Calculated properties

crystal & space group & case & expt. & method & remark & ω_max(Γ) [cm⁻¹] \\
\hline
tetragonal ordered In0.25Ga0.25Al0.5P & P-42m & +2.4% uniaxial strain along [001] & - & PET-OMAD-S (machine-learned potential) & without LO-TO splitting & 410 \\
Cd3Pt4Hg & I4/mmm & on the lattice of Cd3Pt4Zn & - & r²SCAN & without LO-TO splitting & 190 \\
ZrGaAl2 & I4/mmm & at 5 GPa & - & rVV10 & without LO-TO splitting & 313 \\
orthorhombic GaNbO4 & Cmcm & on the lattice of LuNbO4 & - & GGA-PBEsol & without LO-TO splitting & 873 \\
cubic FrNbN2 & Fd-3m & - & - & PET-MAD-S 1.6 (machine-learned potential) & without LO-TO splitting & 1019 \\
cubic ScCu5 & F-43m & - & - & HSE & without LO-TO splitting & 327 \\
hexagonal BeZn2STe2 & P6_3mc & - & - & PBEsol+D3(BJ) & without LO-TO splitting & 597 \\
rhombohedral In5NP3As & R3m & - & - & r²SCAN & without LO-TO splitting & 507 \\
orthorhombic ordered Cd0.25Zn0.25Hg0.5S0.25Te0.75 & Amm2 & -1.6% biaxial strain in the (001) plane & - & Stillinger-Weber (force field) & without LO-TO splitting & 346 \\
4H-Ge & P63/mmc & -2.4% uniaxial strain along [11-20] & unstrained Ge (diamond cubic, Fd-3m): highest zone-centre phonon 300.5 cm⁻¹ (300 K, micro-Raman spectroscopy) & PET-OMat-S (machine-learned potential) & without LO-TO splitting & 284 \\
Co3Ge & Pm-3m & - & - & GGA-PBEsol & without LO-TO splitting & 282 \\
F & C2/m & at 3 GPa & - & r2SCAN+D3(BJ) & without LO-TO splitting & 1033 \\
tetragonal SrZrPd2 & P4/mmm & - & - & SevenNet-l3i5 (machine-learned potential) & without LO-TO splitting & 168 \\
tetragonal MnCoZn4 & P4/mmm & - & - & HSE & doubtful: the run may have ended in a false, metastable or unconverged electronic or spin state; without LO-TO splitting & 205 \\
orthorhombic YRhPt & Imma & - & - & MACE-MPA-0 (machine-learned potential) & without LO-TO splitting & 231 \\
rhombohedral NbSi3CGe3 & R3m & - & - & PET-OMat-S (machine-learned potential) & without LO-TO splitting & 579 \\
tetragonal GdSnC & P4/nmm & on the lattice of GdSnO & - & MACE-MPA-0 (machine-learned potential) & without LO-TO splitting & 427 \\
cubic TiPd7 & Fm-3m & - & - & SevenNet-l3i5 (machine-learned potential) & without LO-TO splitting & 237 \\
monoclinic ordered Ga0.5Al0.5Sb & P2_1/m & - & - & GGA-PBEsol & without LO-TO splitting & 322 \\
orthorhombic Zr2Co2Ag & Immm & -0.75% biaxial strain in the (001) plane & - & GGA-PBEsol & without LO-TO splitting & 294 \\
tetragonal ordered Mg0.2Cd0.8Te & I-4 & - & - & PET-OMAD-S+D3(BJ) (machine-learned potential) & without LO-TO splitting & 257 \\
rhombohedral H4GeNCl3 & R3 & at 0.5 GPa & - & vdW-DF2 & without LO-TO splitting & 3287 \\
rhombohedral Sr3Zn3BiAs2H3 & R3 & - & - & r²SCAN & without LO-TO splitting & 1263 \\
tetragonal Nb2MoCo & P4/mmm & +2.4% uniaxial strain along [001] & - & GGA-PBEsol & without LO-TO splitting & 237 \\